{"compound": "KH4F5", "space_group": "C2/m", "method": "r²SCAN+rVV10", "energy of formation [eV per atom]": -2.00}
{"compound": "BaSrCaWO6", "space_group": "Cm", "method": "HSE06 hybrid DFT", "calculated band gap [eV]": 4.50}
{"compound": "CuScS2", "space_group": "P3m1", "method": "DD-r²SCANH with spin-orbit coupling", "calculated band gap [eV]": 1.74, "measured": "band gap = 2.05 eV (powder, diffuse reflection spectroscopy)"}
{"compound": "LiCrVS3", "space_group": "Fddd", "method": "r2SCAN meta-GGA", "energy of formation [eV per atom]": -1.25}
{"compound": "fluorite-type plumbic oxide", "method": "r2SCAN meta-GGA", "net moment [μB per atom]": 0.00}
{"compound": "NeWI3", "space_group": "P-6", "method": "r²SCAN+rVV10", "volume [Å³ per atom]": 35.1}
{"compound": "Mg2ZrI6", "space_group": "P3m1", "system": "gap: HSE06, wavelength: 589, thickness: 500", "method": "PBE with spin-orbit coupling, by independent particles and with the shift to HSE06's gap", "electronic permittivity by independent particles with spin-orbit coupling": 7.52}
{"compound": "calcium tellurite (CaTeO3)", "space_group": "P4_1", "method": "r2SCAN meta-GGA", "density [g/cm³]": 4.54, "cohesive energy [eV/atom]": 4.62}